[DFT-PBE] orthorhombic Nb₂W₃ [Fmmm]: volume = 16.8 Å^3/atom
[DFT-r2SCAN] ferroelectric LiNbO₃ [R3c], (112̄0)-oriented surface, slab thickness = 7.7 Å: average nearest-neighbor distance = 1.876 Å, distance between the top and bottom atomic planes of the slab = 7.915 Å, separation of the closest pair of atoms = 1.758 Å
[DFT-PBE] monoclinic BaNi₂As₂ [C2/m], (001)-oriented surface, slab thickness = 7.9 Å: electronic density of states near the Fermi level (within about 0.2 eV) = 0.515 states/eV per atom
[DFT (LDA)] ZnCd3S4 [Cm], neutral Zn-on-Cd antisite (site 1 of 3), 32-atom cell, from the pure elements: formation energy E_f = -0.47 eV
[DFT-PBEsol] trigonal Ti₂ZrCN₂ [P3m1], (112̄0)-oriented surface, slab thickness = 9.3 Å: surface energy γ = 3.06 J m-2
[PET-OMAD-S (machine-learned potential)] monoclinic W₃MoTe₇Se [Pm] (remark: doubtful: it includes the strain energy of another functional's geometry): formation energy = -0.15 eV per atom
[DFT-PBE] rock-salt RbBr [Fm-3m], (001) surface, 6.8 Å film: ionization potential (IP) = 5.82 eV
[MACE-MPA-0 (machine-learned potential)] triclinic Na₄MgZnSi₂O₈ [P1]: bulk modulus = 72 GPa
[DFT-PBE] rhombohedral ordered Ga₀.₅Al₁.₅O₃ [R3̄], neutral Al vacancy (site 2 of 2), calculated in a cell of 40 atoms: computed widest band gap in the vicinity of the Fermi level = 3.934 eV, computed HOMO-LUMO energy gap ΔEHL = 0.020 eV; vs lab value: Ga0.5Al1.5O3 (alloy, R-3c): band gap = 7.88 eV (film, XPS energy-loss onset)
[PET-OMAD-S (machine-learned potential)] trigonal TaMoN₂ [P3m1]: formation energy = -0.92 eV per atom
[HSE06@PBE] monoclinic ZnSiO₃ [C2/m], (100)-oriented surface, slab thickness = 17.8 Å: computed minimum direct band gap = 3.106 eV
[DFT-HSE06] trigonal TiPBr [P3m1]: computed widest band gap in the vicinity of the Fermi level = 1.872 eV, computed HOMO-LUMO energy gap ΔEHL = 1.872 eV